compound	space group	case	functional	volume [Å³ per atom]	observed
ordered Mg0.5Zn0.5O	P-6m2	-	DFT-PBEsol	11.2	-
titanium monosilicide (TiSi)	Fm-3m	-	optB88-vdW	16.6	-
chalcopyrite silver gallium telluride	-	-	DFT-PBE	32.3	volume 29.51 Å³/atom (diffraction)
strontium nitride chloride (Sr2NCl)	R-3m	-	PET-OMAD-S (machine-learned potential)	22.3	volume 22.81 Å³/atom (diffraction)
rock-salt strontium selenide	Fm-3m	-	DFT (LDA)	28.9	volume 30.23 Å³/atom (diffraction)
RuCu2Al	F-43m	-	DFT (r2SCAN)	12.6	-
Hf2Ge	I4/mcm	at a pressure of 3 GPa	DFT-PBEsol	18.4	-
fluorite-type lutetium dihydride	Fm-3m	at a pressure of 4 GPa	MACE-MPA-0 (machine-learned potential)	10.1	LuH2 (Fm-3m) at ambient pressure: volume 10.62 Å³/atom (diffraction)
fluorite-type strontium chloride	-	-	PET-OMAD-S (machine-learned potential)	27.5	volume 28.23 Å³/atom (diffraction)
zinc-blende BeS	F-43m	at 9 GPa	PBE+D4	13.0	-
B2 PdCu	-	-	PET-OMAD-S (machine-learned potential)	13.0	volume 13.34 Å³/atom (diffraction)
RuAl	P63/mmc	-	DFT (r2SCAN)	13.9	RuAl (Pm-3m): volume 13.39 Å³/atom (diffraction)
CrPb2	P6_222	-	DFT-PBEsol	24.5	-
rock-salt rubidium iodide	Fm-3m	at a pressure of 2 GPa	PET-OMAD-S (machine-learned potential)	42.5	RbI (Fm-3m) at ambient pressure: volume 49.21 Å³/atom (diffraction)
fluorite cadmium fluoride	-	-	PBE+D3(BJ)	13.5	volume 13.03 Å³/atom (diffraction)
GaAlPSb	Pmm2	-2.4% uniaxial strain along [010]	PET-OMat-S (machine-learned potential)	24.9	-